Simulation summary

## MnFeCo2 [P4mm], (110) surface, 3.4 Å film
DFT-PBEsol results
mean distance to the nearest neighbour: 2.388 Å
distance between the film's outermost nuclei: 2.022 Å
shortest distance between two atoms: 2.359 Å

## Cu2Sb-type manganese aluminum germanide, (100) surface plane, 7.7 Å slab
DFT (LDA) results
net magnetic moment: 0.74 μB/atom

## GeIn2Te4, two-dimensional crystal
DFT-r2SCAN results
work function: 5.32 eV

## CaHgF4 [Cmmm, orthorhombic], (010) surface plane, 11.1 Å slab
HSE06@PBE results
electron affinity: 4.71 eV

## alpha-Si3N4 [P31c], C substituting for N (site 4 of 4), 1 in 16
DFT-PBEsol results
net spin moment of the cell: 1 μB
largest spin moment on one atom: 0.355 μB

## PdNiSi2 [Pmn21, orthorhombic], (010) surface plane, 10.7 Å slab
WC results
work function: 4.71 eV

## CuAl3 [C2/m, monoclinic], Si atom occupying an Al lattice site (next to 8 Al and 4 Cu), site fraction 1/27
DFT-PBEsol results
lattice constant a: 8.976 Å
lattice constant b: 2.797 Å
lattice constant c: 4.763 Å
mean distance from the doped site to its 12 nearest neighbours: 2.759 Å
change in volume per atom: -0.450 %

## WVS2Se2 [P-6m2, hexagonal], P atom occupying a Se lattice site, site fraction 1/8
PBE+D3(BJ) results
remark: doubtful
net spin moment of the cell: 2.148 μB

## Pt2NiTe3 [C2/m, monoclinic]
DFT-PBE results
volume: 23.2 Å³/atom

## ilmenite-type magnesium metagermanate [R-3, rhombohedral], (11-20) surface plane, 9.9 Å slab
SevenNet-l3i5 (machine-learned potential) results
surface energy: 1.30 J/m2

## Mn2P [P-62m], (10-10) surface, 10.4 Å film
DFT-PBEsol results
mean distance to the nearest neighbour: 2.282 Å
distance between the film's outermost nuclei: 8.982 Å
shortest distance between two atoms: 2.225 Å

## L10 NiCu [P4/mmm], (110) surface, 6.9 Å film
MEAM (force field) results
surface energy: 1.57 J/m2

## Y2Ni2BiSb [R3m, rhombohedral], (11-20) surface plane, 8.9 Å slab
MACE-MPA-0 (machine-learned potential) results
surface energy: 1.09 J/m2

## Ti8C5 [R-3m], neutral Ti vacancy (4-fold site), 26-atom cell, Ti-rich
DFT-r2SCAN results
formation energy: 6.18 eV

## wurtzite indium mononitride
DFT-PBEsol results
volume: 15.5 Å³/atom
observed: volume 15.39 Å³/atom (diffraction)

## GaInAsBi [P3m1, trigonal], (11-20) surface plane, 4.3 Å slab
HSE03 results
calculated band gap: 1.81 eV